Computed values

BEEF-vdW run on monoclinic ZrNbSn2Te4Se4 (No. 6) (remark: doubtful: it includes the strain energy of another functional's geometry) finished: ZrNbSn2Te8–ZrNbSn2Se8 mixing energy (Pm endmembers as reference) = -4.218 meV per atom
r2SCAN run on rhombohedral CoPd3 (No. 166) finished: magnetic moment per atom = 0.7 μB per atom [measured: CoPd3 (phase not stated): saturation moment per atom 0.85 μB (extrapolated to 0 K and infinite field, magnetic induction)]
PBEsol run on trigonal MgCd5STe5 (No. 156), neutral sulfur-on-tellurium antisite defect (site 2 of 5), simulation box of 36 atoms finished: calculated largest Eg near the Fermi energy = 0.617 eV, calculated energy of the lowest unoccupied state relative to the highest occupied state = 0.617 eV
r2SCAN run on rhombohedral Mo2C (No. 166) finished: average DOS within approximately ±0.2 eV of the Fermi level = 0.520 states/eV per atom, Fermi velocity averaged over the Fermi surface = 5.584 10⁵ m/s
r2SCAN run on tetragonal GeTe2 (No. 122), boron-on-germanium substitution, substituted fraction x = 1/16 (remark: doubtful: it includes the strain energy of another functional's geometry) finished: substitution energy = 1.7 eV
LDA run on C (Fd-3m) finished: V/N = 6 Å³/atom [measured: volume 5.67 Å³/atom (293 K, diffraction)]
r2SCAN+SOC run on Zr2Ti2NbN5 (R3m) finished: average DOS within approximately ±0.4 eV of the Fermi level = 0.390 states/eV per atom
PBEsol run on B-type Gd2O3, scandium-on-gadolinium substitution (site 1 of 3), dopant: Sc, 8.33% finished: lattice parameter along the a axis = 13.90 Å, lattice constant b = 3.527 Å, c-axis lattice parameter = 8.645 Å, ⟨d⟩ from the doped site to its 7 NNs = 2.382 Å, relative change in volume per atom = -1.758 %
HSEsol run on Cu2SiSeTe2 (Cmc21), (010) surface, 3.5 Å film finished: ionization potential (IP) = 5.5 eV
r2SCAN+rVV10 run on monoclinic Ta2W2SSe7 (No. 6), neutral missing selenium atom (site 7 of 7), simulation box of 24 atoms finished: mean outward relaxation of the nearest neighbours around the defect = 0.177 Å, maximum host-atom displacement = 0.428 Å
DD-r2SCANH run on rhombohedral La3BiO6 (No. 148), bromine-on-oxygen substitution (site 2 of 2), substituted fraction x = 1/24 finished: calculated energy of the lowest unoccupied state relative to the highest occupied state = 2.391 eV, cell spin magnetic moment = 1 μB, highest spin moment of any atom = 0.136 μB
DD-RSH-CAM run on Ge2SSe3 (Cm), As substituting for Se (site 3 of 3), 5.56% As finished: calculated largest Eg near the Fermi energy = 2.113 eV, calculated energy of the lowest unoccupied state relative to the highest occupied state = 2.113 eV, cell spin magnetic moment = 1 μB, highest spin moment of any atom = 0.452 μB
PBEsol run on InGaN2, (100) slab, approximately 8 Å in thickness, {11-20}-oriented in the parent hexagonal frame, aluminum in place of the outermost indium finished: calculated bandgap energy = 1.0 eV
LDA run on monoclinic Y2Ag2SeSTe2 (No. 8) (remark: doubtful: it includes the strain energy of another functional's geometry) finished: YAgSeTe–YAgSTe mixing energy (R-3m endmembers as reference) = 8.890 meV per atom
HSEsol run on NbFeS5 (P21/m) finished: calculated bandgap energy = 0.0 eV
HSE06 run on (1 0 0)-oriented orthorhombic MoRu2Ni surface (No. 44), d_slab = 8.1 Å finished: WF = 4.4 eV
HSE06+D3 run on monoclinic TeO3 (No. 12) finished: electron effective mass m* = 0.46 m_0
HSE06 run on Nb3Rh (Fm-3m), (110) surface, 9.0 Å film finished: average DOS within approximately ±0.2 eV of the Fermi level = 0.623 states/eV per atom
SG4 run on (1 1 0)-oriented orthorhombic SrPt2In3 surface (No. 63), d_slab = 20.2 Å finished: WF = 2.3 eV
HSEsol run on (10-10)-oriented rhombohedral Co3Zn surface (No. 166), d_slab = 6.5 Å finished: calculated bandgap energy = 0.0 eV
r2SCAN+SOC run on tetragonal Ti2TaSb (No. 131), neutral titanium-on-antimony antisite defect, simulation box of 32 atoms finished: average DOS within approximately ±0.4 eV of the Fermi level = 1.172 states/eV per atom
PBEsol run on (0 0 1)-oriented tetragonal ZrTaC2 surface (No. 129), d_slab = 9.1 Å finished: average DOS within approximately ±0.2 eV of the Fermi level = 0.277 states/eV per atom
PBEsol run on HfZr2ZnO (Cmc21) finished: longitudinal sound velocity vl (polycrystalline) = 5.324 km s⁻¹, polycrystalline shear wave velocity = 2.976 km s⁻¹, ΘD (elastic) = 389.2 K
r2SCAN run on orthorhombic Ni2MoGe3 (No. 26) finished: E_f = -0.2 eV atom⁻¹
HISS run on orthorhombic Mn4GaGe (No. 63) finished: average DOS within approximately ±0.4 eV of the Fermi level = 0.229 states/eV per atom, spin polarization around the Fermi energy = 5.27 %, highest spin moment of any atom = 4.325 μB
r2SCAN run on Hf2Ti2CrN4 (Cm) (remark: doubtful) finished: Ti4CrN4–Hf4CrN4 mixing energy (I4/m endmembers as reference) = 22.27 meV per atom
PBEsol run on Rh2Ni3, (001) film, about 13 Å thick ({110} on the underlying cubic axes), with Pt for the outermost Ni (remark: doubtful) finished: magnetic moment per atom = 0.3 μB per atom
r2SCAN run on Pb4GeTe5 (I4) finished: calculated bandgap energy = 1.2 eV
HSE06 run on (0 1 0)-oriented orthorhombic Ti2CoNiSi2 surface (No. 26), d_slab = 20.7 Å (remark: doubtful: it includes the strain energy of another functional's geometry) finished: surface energy = 2.8 J/m^2
HSE06 run on orthorhombic MgCdPt4Ga2 (No. 65) finished: average DOS within approximately ±0.4 eV of the Fermi level = 0.204 states/eV per atom
rev-vdW-DF2 run on SnGeSe2S2 (P1) (remark: doubtful) finished: electron effective mass m* = 0.25 m_0
r2SCAN run on PbSnS2 (R-3m), Cu substituting for Sn, 25% Cu (remark: doubtful: two programs disagree under PBEsol) finished: c-axis lattice parameter = 41.60 Å